First-principles data

PBE predicts that CoAl in P-6m2 has a volume of 12.3 Å³/atom. vdW-DF-cx gives PtS2 in P-3m1 a volume of 17.3 Å³/atom. Experimentally, it has a volume of 18.26 Å³/atom (diffraction). revPBE predicts that LiZn<sub>3</sub> in P6<sub>3</sub>/mmc has a volume of 14.2 Å³/atom. rev-vdW-DF2 gives MoSnS4 in P-3m1 a volume of 20.2 Å³/atom. PET-OMAD-S (machine-learned potential) predicts that SnPbGeSi in Pmm2 (+3% biaxial strain in the (001) plane) has a volume of 29.8 Å³/atom. MACE-MPA-0 (machine-learned potential) predicts that MnFe in P4/mmm has a volume of 10.8 Å³/atom. PBE gives hcp technetium in P6<sub>3</sub>/mmc (uniaxial strain ∥ [1-100]: +1.2%) a volume of 14.6 Å³/atom. As measured, unstrained Tc (P63/mmc) has a volume of 14.30 Å³/atom (diffraction). PET-MAD-S 1.6 (machine-learned potential) gives KAuBr<sub>2</sub> in P-3m1 a volume of 29.3 Å³/atom. LDA predicts that B20 CoSi in P213 (-4.5% biaxial strain in the (001) plane) has a volume of 9.8 Å³/atom. PET-MAD-S 1.6+D3(BJ) (machine-learned potential) gives KNaSe in P4/nmm a volume of 30.4 Å³/atom. Experimentally, KNaSe (Pnma) has a volume of 28.00 Å³/atom (diffraction). PET-MAD-S 1.6 (machine-learned potential) gives TaWAl<sub>2</sub>N<sub>4</sub> in P3m1 a volume of 11.4 Å³/atom. Stillinger-Weber (force field) predicts that zinc blende ZnSe has a volume of 22.8 Å³/atom. Measurements on ZnSe (F-43m) find a volume of 22.76 Å³/atom (diffraction). MACE-MPA-0 (machine-learned potential) predicts that Hg4ZnSe5 in R3m (-1% uniaxial strain along [0001]) has a volume of 29.4 Å³/atom. r²SCAN gives cubic germanium telluride in Fm-3m a volume of 26.6 Å³/atom. In the lab, it shows a volume of 26.81 Å³/atom (diffraction). r²SCAN predicts that CaC<sub>6</sub> in Pm-3m has a volume of 9.0 Å³/atom. PBE+D3(BJ) predicts that MoSSe in P-3m1 has a volume of 18.5 Å³/atom.